First-principles data

LDA run on Co₃Ni₃Cd₂C₂ [P4mm], +1.5% equibiaxial strain in (110) (remark: doubtful) finished: V/N = 11 Å3/atom
GGA-PBE run on shandite-type Co₃InSnS₂ finished: cell length a = 5.304 angstrom, unit cell dimension c = 13.63 angstrom, D_calc = 7.120 g/cm³, mean distance to the closest neighbouring atom = 2.317 angstrom, smallest first-neighbour distance of tin = 2.652 angstrom, longest center-to-vertex distance in the Sn coordination polyhedron = 2.652 angstrom; vs experiment: a = 5.32 Å (rhombohedral)
GGA-PBE run on HgCd₂S₂Se [P3m1] finished: enthalpy of formation = -0.5 eV per atom
GGA-PBE run on chromium metal [Im-3m] finished: second-order elastic constant C44 = 102.2 GPa, Poisson's ratio (Hill) = 0.288, longitudinal sound speed in the polycrystalline material = 7.582 km/s, S-wave velocity of the polycrystalline material = 4.133 km/s, elastic-constant Debye temperature TD = 607.3 K; vs experiment: C44 100.8 GPa (single crystal, 300 K), Poisson's ratio 0.21 (bcc), longitudinal speed of sound 6.622 km/s (bcc, polycrystal), transverse speed of sound 4.005 km/s (polycrystal, 293 K), Debye temperature 630 K (bcc)